DFT results

DFT-PBEsol predicts that Co3Pt4Cu [P4/mmm] (remark: without LO-TO splitting) has a highest zone-center phonon frequency of 267 cm-1.

r2SCAN+D3(BJ) predicts that Nb2Ta2S7Te [Pm] (on the lattice of Nb2Re2S7Te) has a bulk modulus of 64 GPa.

EAM (force field) gives Ag2AuCu5 [Amm2] (at 10 GPa) a volume of 13.1 Å³/atom.

vdW-DF-cx predicts that HgZn4S2Se3 [R3m] (-0.8% biaxial strain in the (10-10) plane) has a calculated smallest direct gap of 0.903 eV.

In the lab, C20H12N4S4 (C2/c) at ambient pressure shows a volume of 11.37 Å³/atom (293 K, diffraction). r2SCAN+D3(BJ) gives C20H12N4S4 [C2/c] (at 1 GPa) a volume of 10.2 Å³/atom.

DFT-PBEsol gives NbPd3Ge2 [P6_3/mmc] a calculated band gap of 0.00 eV.

SevenNet-l3i5 (machine-learned potential) predicts that IrInF6 [R-3m] has an elastic constant C11 of 6.77 GPa, an elastic constant C12 of 2.68 GPa, an elastic constant C13 of 11.41 GPa, an elastic constant C33 of 130.9 GPa and an elastic constant C44 of 6.27 GPa.

DFT-PBEsol gives Co2NiO3 [P-3m1] (remark: not the ground state) a volume of 8.7 Å³/atom.

RPA@r2SCAN gives MoTlOF2 [Imma] (C2/m order) (remark: doubtful: it includes the strain energy of another functional's geometry) an energy relative to the P4/mmm order of -28.77 meV/atom.

DFT-PBEsol gives WV2S2Se4 [P3m1] (+4.5% shear strain between [11-20] and [1-100]) a calculated band gap of 0.00 eV.

r2SCAN+D3(BJ) predicts that C18H12N4 [P-1] (at 1 GPa) has a longest distance from C to its first shell of neighbours of 1.438 Å and a change in volume of -7.059 %.

SevenNet-l3i5+D3(BJ) (machine-learned potential) predicts that Ta3SBr7 [Cm] has a volume of 24.7 Å³/atom.

DFT-HSE06 predicts that Cd2InVAs4 [I-4] (+1.5% biaxial strain in the (001) plane) has an energy relative to the unstrained cell of 2.280 meV/atom and a mean in-plane stress, positive in tension of 0.924 GPa.

r2SCAN+D3(BJ) predicts that AsCl5 [C2/m] (at 2 GPa) has a mean electron effective mass of 0.46 m_e.

BEEF-vdW predicts that Y2Ni4AlSi3 [P-4m2] (+0.8% biaxial strain in the (001) plane) has an energy relative to the unstrained cell of 0.927 meV/atom and a mean in-plane stress, positive in tension of 1.331 GPa.

HISS predicts that MgCo2O3 [Cmmm] has a net magnetic moment of 0.33 μB/atom.

BEEF-vdW predicts that Y2WCo2 [Immm] has a volume of 18.9 Å³/atom.

DFT-HSE06 gives Zr6WSb2 [P-62m] a volume of 21.9 Å³/atom.

DFT-PBEsol predicts that Be2GeSiBi4 [I-4] has a density of states within about 0.2 eV of the Fermi level of 0.052 states/eV per atom.

optPBE-vdW gives Mg3Pb3Cu4In4 [C2/m] (C2/m order with 75% unlike pairs) (remark: doubtful: it includes the strain energy of another functional's geometry) an energy relative to the C2/m order with 100% unlike pairs of 3.917 meV/atom.

SCAN+rVV10 predicts that Ag4Mg5Tl [P4/mmm] has a formation energy of -0.25 eV/atom.

PBEsol+DMFT gives Mn2Co2Al7 [C2/m] (+1% biaxial strain in the (001) plane) a calculated band gap of 0.00 eV.

DFT-r2SCAN gives TaTi3P2 [I4mm] an elastic constant C44 of 95.73 GPa, a Poisson's ratio (Hill average) of 0.273, a longitudinal speed of sound in a polycrystal of 6.540 km/s, a transverse speed of sound in a polycrystal of 3.658 km/s and an elastic Debye temperature of 494.3 K.

As measured, unstrained C (diamond, Fd-3m) has a smallest direct gap of 7.3 eV. DFT-r2SCAN gives C [C2/m] (+1% uniaxial strain along [100], other dimensions held) a calculated smallest direct gap of 5.054 eV.

DFT-PBEsol gives Ti5TaSiC3 [P3m1] a density of states within about 0.2 eV of the Fermi level of 0.665 states/eV per atom.

GAM predicts that ZnPd2In [P4/mmm] has a density of states within about 0.2 eV of the Fermi level of 0.402 states/eV per atom, a mean Fermi velocity of 7.677 10⁵ m/s, a shear modulus (Hill average) of 40.73 GPa, a Young's modulus (Hill average) of 108.5 GPa, an energy relative to the Fm-3m structure of -0.49 meV/atom and a Poisson's ratio (Hill average) of 0.332.

GFN1-xTB (tight binding) predicts that C2GeSi [R3m] (-3% biaxial strain in the (0001) plane, other dimensions held) has a density of states within about 0.2 eV of the Fermi level of 0.259 states/eV per atom.

DFT-r2SCAN predicts that Ge4Si3 [R3m] has a density of 4.125 g/cm³, a mean distance to the nearest neighbour of 2.400 Å, a lattice constant a of 3.936 Å, a lattice constant c of 67.47 Å and a mean distance from the Ge site to its 4 nearest neighbours of 2.419 Å.

DFT-PBEsol gives LaScPtCoZn4 [Amm2] a density of states within about 0.2 eV of the Fermi level of 0.607 states/eV per atom.

DFT-r2SCAN predicts that TaMo2Si2C5 [P3m1] (remark: doubtful: two programs disagree under PBEsol) has an extinction coefficient at 589 nm of 2.253.

DFT-r2SCAN predicts that LiLuO2 [I4_1/amd] (+0.75% biaxial strain in the (110) plane) has a hole mass (harmonic mean over directions) of 1.067 m_e, an energy relative to the unstrained cell of 0.603 meV/atom and a mean in-plane stress, positive in tension of 1.541 GPa.

As measured, MoS2 (2H, P63/mmc) has a hole mass of 0.8 m_e (in the basal plane, 20 K, ARPES). HSE06+D3 predicts that 3R-MoS2 [R3m] has a calculated smallest direct gap of 2.290 eV and a hole mass (harmonic mean over directions) of 0.716 m_e.